Simulation summary

When ordered Si₀.₅Ge₀.₅ (space group P6₃/mmc) is calculated with SevenNet-0 (machine-learned potential) (remark: doubtful: it relaxed to a cell whose proportions differ from the given one's by over 8%), the Voigt–Reuss–Hill shear modulus is 26.15 GPa, the Hill-averaged Young's modulus is 71.46 GPa and the total energy with respect to the P3m1 structure is 287.2 meV per atom.
When Gd4 N2 Se3 (space group Pnnm) is calculated with PBE+U, the total magnetic moment per atom is 0.00 Bohr magnetons per atom.
When Cd1 Lu1 V1 (space group Fmm2) is calculated with revPBE (remark: doubtful: it includes the strain energy of another functional's geometry), the heat of formation is 0.10 eV atom⁻¹.
When ordered PdGe₀.₅Si₀.₅ (space group P2₁) (-2.4% biaxial strain in the (001) plane) is calculated with LDA, the density of states N(E) averaged over approximately EF ± 0.2 eV is 0.295 states/eV per atom.
When a two-dimensional structure of S2 Ta1 (+1.6% biaxial strain in its plane) is calculated with PET-MAD-S 1.6 (machine-learned potential), the total energy per atom referenced to zero strain is 3.873 meV per atom and the avg. in-plane σ2D (tension > 0) is 1.191 N/m.
When hcp Rh (space group P6₃/mmc) (+1% uniaxial strain along [0001], other dimensions held) is calculated with PBE (remark: doubtful), the mean carrier speed at the Fermi energy is 3.660 10⁵ m/s.
We ran PBEsol on As1 Hg1 N1 Sn1 (space group R3m) (on the lattice of CdSnNAs) and found that its density of states N(E) averaged over approximately EF ± 0.2 eV is 0.505 states/eV per atom and its mean carrier speed at the Fermi energy is 3.525 10⁵ m/s.
We ran r2SCAN on WC-type MoN (space group P6̄m2) and found that its density of states N(E) averaged over approximately EF ± 0.2 eV is 0.531 states/eV per atom and its mean carrier speed at the Fermi energy is 6.469 10⁵ m/s.
We ran PBEsol on In2Ga2As3Sb (space group Pm) (+1% biaxial strain in the (001) plane) and found that its atomic volume is 27.1 Å³/atom.
We ran PBEsol on LiBe2SiGe (space group P4/nmm) and found that its density of states N(E) averaged over approximately EF ± 0.2 eV is 0.213 states/eV per atom.
When Ag1 Nb1 (space group Cmmm) is calculated with PBEsol, the density of states N(E) averaged over approximately EF ± 0.2 eV is 0.770 states/eV per atom and the mean carrier speed at the Fermi energy is 5.279 10⁵ m/s.
We ran PBEsol on Sc4 Se1 Te2 (space group R3̄m) and found that its atomic volume is 23.5 Å³/atom.
We ran PBEsol on Mn2 Nb1 (space group P6₃/mmc) and found that its density of states N(E) averaged over approximately EF ± 0.4 eV is 1.464 states/eV per atom and its max. atomic spin moment ms is 0.002 μB.
We ran PBEsol+SOC on Au1 Pd1 Zn2 (space group Fm3̄m) and found that its density of states N(E) averaged over approximately EF ± 0.2 eV is 0.328 states/eV per atom and its mean carrier speed at the Fermi energy is 10.70 10⁵ m/s.
When Cu1 O2 Zn1 (space group P4̄m2) (+1% biaxial strain in the (001) plane) is calculated with LDA, the lattice constant a is 3.204 Å, the c-axis length is 8.624 Å, the crystal density is 6.037 g/cm³, the avg. NN distance rNN is 1.924 Å, the d_min(O–first shell) is 1.900 Å and the d_max from O to its first coordination shell is 1.953 Å.
We ran PET-MAD-S 1.6 (machine-learned potential) on Al1 B1 Ga1 N3 (space group P3m1) (at 3 GPa) and found that its atomic volume is 9.1 Å³/atom.
We ran Stillinger-Weber (force field) on ordered Cd₀.₆Hg₀.₂Zn₀.₂Se (space group Cc) and found that its atomic volume is 26.7 Å³/atom.
We ran PBE on Hf4Co7Ge6 (space group Im-3m) (-4.5% biaxial strain in the (001) plane) and found that its atomic volume is 13.4 Å³/atom.
When Ba2 O3 Sr1 (space group P3̄m1) is calculated with PBE, the Voigt–Reuss–Hill shear modulus is 41.42 GPa, the Hill-averaged Young's modulus is 104.4 GPa, the C11 is 125.2 GPa, the C12 is 45.38 GPa and the C13 is 45.39 GPa.
We ran PET-OMat-S+D3(BJ) (machine-learned potential) on InGa3P4 (space group P-4m2) and found that its atomic volume is 21.4 Å³/atom.
We ran non-SCC DFTB (tight binding) on wurtzite BN (+2% biaxial strain in the (11-20) plane) and found that its atomic volume is 6.6 Å³/atom. When unstrained BN (F-43m) is measured, the volume is 5.91 Å³/atom (diffraction).
We ran PBEsol on Cr1 Fe2 Hf1 (space group P4/mmm) (-2.4% uniaxial strain along [001]) and found that its computed bandgap energy is 0.00 eV.
We ran r2SCAN on Al4 C5 Hf1 Zr1 (space group R3m) (+1.5% biaxial strain in the (0001) plane, other dimensions held) and found that its density of states N(E) averaged over approximately EF ± 0.4 eV is 0.143 states/eV per atom, its total energy per atom referenced to zero strain is 8.280 meV per atom and its average in-plane stress (tensile positive) is 7.322 GPa.
We ran HSE06 on Te1 V1 (space group Cmcm) and found that its computed bandgap energy is 0.33 eV.
When Y2Sc2AlN5 (space group Cm) is calculated with PBEsol, the atomic volume is 12.1 Å³/atom.
We ran PBEsol on Hf2Ti3SiCN3 (space group Imm2) (at 6 GPa) and found that its computed bandgap energy is 0.00 eV.
When Fe1 Mn1 Ni1 (space group Fmm2) (-1% uniaxial strain along [100]) is calculated with MEAM (force field), the atomic volume is 11.8 Å³/atom.
We ran LDA on Co3 Pt2 W5 (space group P4/mmm) (+3% shear strain between [001] and [100]) and found that its density of states N(E) averaged over approximately EF ± 0.2 eV is 0.626 states/eV per atom, its total energy per atom referenced to zero strain is 7.868 meV per atom and its shear stress is 6.210 GPa.
When I2 K1 Tl1 (space group P3̄m1) is calculated with PBE, the atomic volume is 45.7 Å³/atom.
When ordered In₀.₇₅Ga₀.₂₅Se₀.₇₅S₀.₂₅ (space group P3m1) (+1.5% biaxial strain in the (0001) plane) is calculated with PBE+D3(BJ), the lattice constant a is 3.984 Å, the c-axis length is 16.29 Å, the crystal density is 5.065 g/cm³, the avg. NN distance rNN is 2.600 Å, the d_min(S–first shell) is 2.558 Å and the d_max from S to its first coordination shell is 2.558 Å.
When MnCoPb (space group F-43m) is calculated with MACE-MPA-0 (machine-learned potential), the softest optical mode frequency at q = 0 (negative if unstable) is 112.1 1/cm.
When 3C-SiC (-2% biaxial strain in the (111) plane) is calculated with PET-OMat-S (machine-learned potential), the total energy per atom referenced to zero strain is 15.72 meV per atom and the average in-plane stress (tensile positive) is -12.55 GPa.